Calculated properties

Formula; Symmetry; Case; Method; Remark; Result; measured
KAgC2; P4/mmm; -; PET-OMat-S (machine-learned potential); -; volume 25.2 Å³/atom; -
KCu2SbSe4; I-42m, #121; -; HSE06; -; volume 26.8 Å³/atom; -
WMoGe4; C2/m, #12; -; rev-vdW-DF2; -; theoretical band gap 0.00 eV; -
CaCdHf2O6; Imm2, #44; -; PBEsol; -; bulk modulus 180 GPa; -
BaPdZn2; R-3m, #166; +3.6% biaxial strain in the (0001) plane; PBEsol; -; lowest optical phonon at the zone centre (negative if imaginary) 49.08 cm⁻¹; -
BaMgBiF; P4/nmm; -; HSE06; -; theoretical band gap 1.54 eV; band gap 0.9 eV (LaOAgS-type (1111) tetragonal, powder, diffuse reflectance)
rutile GeO2; P42/mnm, #136; -2.25% biaxial strain in the (110) plane; PET-OMAD-S (machine-learned potential); -; volume 9.1 Å³/atom; unstrained GeO2 (P42/mnm): volume 9.22 Å³/atom (diffraction)
YNiSi; P63/mmc, #194; -; PBEsol; without LO-TO splitting; highest zone-center phonon 372 cm-1; -
Si2CGe; I-42d; -2.25% biaxial strain in the (001) plane; GFN1-xTB (tight binding); -; volume 15.7 Å³/atom; -
Sc3CoIn2; P4/mmm, #123; -; PBEsol; -; lowest optical phonon at the zone centre (negative if imaginary) 75.25 cm⁻¹; -
CGeSi4; Imm2, #44; -; PBEsol; without LO-TO splitting; highest zone-center phonon 579 cm-1; -
Ir2Co4AlGa5; I4/mmm, #139; -; HSE12s; -; magnetic moment 0.52 μB/atom; -
Ga4Al3As3Sb4; R3m; -; PET-OMAD-S (machine-learned potential); without LO-TO splitting; highest zone-center phonon 353 cm-1; -
orthorhombic SiS2; Ibam; +3.6% shear strain between [100] and [010]; r2SCAN+D3(BJ); -; theoretical band gap 3.13 eV; -
BaCuIn3; Pm-3m, #221; -; AM05; -; density of states within about 0.2 eV of the Fermi level 0.670 states/eV per atom; -
Ta2PtPd; Cmmm, #65; +0.5% biaxial strain in the (001) plane; PET-OMat-S (machine-learned potential); -; volume 16.5 Å³/atom; -
α-Ga4GeO8; -; -; r²SCAN; -; "mean electronic relative permittivity 3.620; long-wavelength refractive index (mean over directions) 1.903"; -
Y3Sc2AlN6; C2/m, #12; -; HSE06; -; theoretical band gap 1.27 eV; -
Ge2C; I-4m2, #119; on the lattice of Si2C; SOGGA11; -; theoretical band gap 0.00 eV; -
YScIn2N4; P-42m, #111; -; PBEsol; -; electron effective mass 0.24 m_e; -
KBC; P63/mmc; -; HSEsol; -; theoretical band gap 1.04 eV; -
ZrWS4; Cm, #8; -; HSE06+D3(BJ); -; volume 18.6 Å³/atom; -
MgCdZnTe3; Imm2; -; r2SCAN+D3(BJ); doubtful: it includes the strain energy of another functional's geometry; formation energy -0.68 eV/atom; -
SrMg2As2O8; R-3; -; MACE-MPA-0 (machine-learned potential); -; "elastic constant C44 36.75 GPa; Poisson's ratio (Hill average) 0.221; longitudinal speed of sound in a polycrystal 5.254 km/s; transverse speed of sound in a polycrystal 3.143 km/s; elastic Debye temperature 444.6 K"; -